DFT results

We ran DFT (r2SCAN) on ZrTi3O8 (P2/m) and found that its ΔHf is -3.38 eV/atom. We ran rev-vdW-DF2 on Pb2SSe (P4/nmm) and found that its ΔHf is -0.61 eV/atom. When PtNi3Ge2Si2 (Pm) (-3% uniaxial strain along [001]) is calculated with DFT (PBE), the a is 5.382 Å, the lattice parameter b is 3.540 Å, the unit-cell edge length c is 5.744 Å, the crystallographic density Dx is 8.689 g/cc, the average nearest-neighbor distance is 2.352 Å and the shortest Ni nearest-neighbour distance is 2.320 Å. We ran DFT (PBEsol) on K2TaNbO6 (Fm-3m, no. 225) and found that its calculated direct gap Eg,dir is 1.839 eV. When ZnB4Ge (Pmmm, no. 47) (pressure: 6 GPa) is calculated with PET-OMat-S (machine-learned potential), the V/N is 9.4 A^3/atom. We ran DFT (r2SCAN) on MgCdZn2O4 (P3m1) (-3% uniaxial strain along [1-100]) and found that its calculated E_gap is 0.81 eV. We ran DFT (LDA) on tetragonal perovskite potassium niobate (+1.5% biaxial strain parallel to (001)) and found that its strain perpendicular to the (001) plane is -1.044 %. When BaAlSiH (P3m1, no. 156) (+1% biaxial strain parallel to (10-10)) is calculated with DFT (PBEsol), the lowest zone-center optical phonon frequency (negative if imaginary) is 141.1 cm-1. When Sn2ZrHfO6 (Pmm2, no. 25) is calculated with MACE-MPA-0 (machine-learned potential), the V/N is 15.0 A^3/atom. We ran DFT (PBEsol) on WMoCo6 (P-6m2, no. 187) and found that its ΔHf is -0.12 eV/atom. We ran DFT (PBE) on Al2AsSb (P3m1) and found that its lowest zone-center optical phonon frequency (negative if imaginary) is 56.37 cm-1. In experiments on Cd (P63/mmc), the density is 8.65 g/cm³ (distorted hexagonal) and a = 2.98, c = 5.62 Å (hexagonal). We ran DFT (PBE) on hexagonal close-packed cadmium and found that its crystallographic density Dx is 8.251 g/cc, its a is 3.073 Å and its avg. NN distance at the Cd site (12 neighbors) is 3.180 Å. Experiment gives Cu2HgSnSe4 (I-42m) a volume of 24.25 Å³/atom (diffraction). We ran PET-MAD-S 1.6 (machine-learned potential) on stannite Cu2HgSnSe4 (I-42m) and found that its V/N is 24.7 A^3/atom. When In2NP (R3m, no. 160) is calculated with DFT (PBEsol), the V/N is 20.2 A^3/atom. We ran DFT (LDA) on CoNiSi2 (Pmm2) and found that its V/N is 10.8 A^3/atom. When MnFePd3Co3 (P2/m, no. 10) (+1.5% biaxial strain parallel to (010)) is calculated with DFT (PBEsol), the a is 5.306 Å, the lattice parameter b is 3.602 Å, the unit-cell edge length c is 5.329 Å, the crystallographic density Dx is 9.895 g/cc, the average nearest-neighbor distance is 2.573 Å and the shortest Fe nearest-neighbour distance is 2.588 Å. When t-zirconium dioxide (-2% biaxial strain parallel to (001)) is calculated with MACE-MPA-0 (machine-learned potential), the energy difference ΔE with respect to the unstrained lattice is 15.01 meV/atom and the mean biaxial stress (tension positive) is -10.45 GPa. We ran DFT (PBE) on InAlO3 (Cm, no. 8) and found that its V/N is 11.6 A^3/atom. We ran DFT (LDA) on CoNiSnSi (P4mm, no. 99) and found that its crystallographic density Dx is 8.282 g/cc, its average nearest-neighbor distance is 2.338 Å, its a is 3.209 Å and its avg. NN distance at the Sn site (6 neighbors) is 2.533 Å. In the lab, unstrained ZnS (β (cubic)) shows a band gap of 3.6 eV (direct). When ZnS (zinc sulphide) (P63mc, no. 186) (+3% biaxial strain parallel to (0001)) is calculated with DFT (PBEsol), the calculated E_gap is 1.76 eV. We ran MACE-MPA-0 (machine-learned potential) on Li4Mn4PAs3 (Amm2, no. 38) and found that its VRH shear modulus G is 46.69 GPa and its aggregate Young's modulus Y (VRH) is 114.2 GPa. We ran DFT (PBEsol) on MoWO5 (Amm2, no. 38) and found that its ΔHf is -2.09 eV/atom. When TaNbMnNi5 (P21/m, no. 11) is calculated with DFT (PBE), the ΔHf is -0.23 eV/atom. When a sheet of CaGeBr5Cl is calculated with DFT (LDA), the EA is 5.78 eV.